Computed values

Within DFT (PBE), Na3Cl2I (P-3m1) (+2.4% biaxial strain in the (0001) plane, other dimensions held) is found to have a lowest optical-branch frequency at the BZ center (negative for an imaginary mode) of 50.90 1/cm and a mean clamped-ion dielectric constant of 2.781.
nickel niobium oxide (NiNbO₄) (P2/c) was studied in CHGNet 0.3.0 (machine-learned potential), where its G_Hill equals 23.18 GPa, its isotropic Young's modulus in the Voigt–Reuss–Hill (VRH) scheme equals 63.34 GPa, its Hill-averaged Poisson ratio equals 0.366, its isotropic aggregate VP equals 4.544 km/s, its vt (polycrystal) equals 2.087 km/s and its Debye temperature from elastic constants equals 312.8 K.
Within SCAN, AuCuSn₂ intermetallic (Pnnm) is found to have a density of states within about 0.2 eV of the Fermi energy of 0.320 states/eV per atom.
Within MACE-MPA-0 (machine-learned potential), PtPdAu₆ intermetallic (P4/mmm) (remark: without LO-TO splitting) is found to have a top zone-centre optical mode of 148 1/cm.
Within optB88-vdW, WReS4 (P-6m2) (at 1.5 GPa) is found to have a density of states within about 0.2 eV of the Fermi energy of 0.588 states/eV per atom, a spin polarization near the Fermi level of 6.33 % and a largest local spin magnetic moment μ_spin of 0.170 μ_B.
AlB₅N₆ (Cm) (under biaxial strain of +1.6% in the (001) plane) was studied in DFT-LDA, where its CBM effective mass equals 0.64 m₀.
HfCoNiSi2 (I-4m2) (-2.4% biaxial strain in the (001) plane) was studied in r2SCAN meta-GGA, where its atomic volume equals 12.8 Å³ per atom.
zinc tin oxide (ZnSnO₃) (R32) (under biaxial strain of +1.2% in the (0001) plane) was studied in DFT (PBE), where its E(ε) − E(0) equals 3.039 meV/atom and its average in-plane normal stress (+ tensile, − compressive) equals 3.585 GPa.
TiSiC₂ (P3m1) was studied in RPBE, where its harmonic mean of the directional hole effective masses equals 0.606 m₀.
In experiments on unstrained MgSiN2 (Pna21), the static permittivity is 9.5 (powder). Within DFT (PBE), chalcopyrite MgSiN₂ (I4̄2d) (under biaxial strain of +2.25% in the (001) plane) is found to have a static k value of 9.7.
Within PBE+U, calcium manganese molybdenum oxide (Ca₄Mn₆MoO₁₆) (Fmm2) is found to have a net spin moment of 0.00 μB per atom.
Ca₂Pb₃Ga₃ intermetallic (P4̄m2) (in the Ca₂Pb₃Si₃ lattice) was studied in PW91, where its density of states within about 0.2 eV of the Fermi energy equals 0.404 states/eV per atom.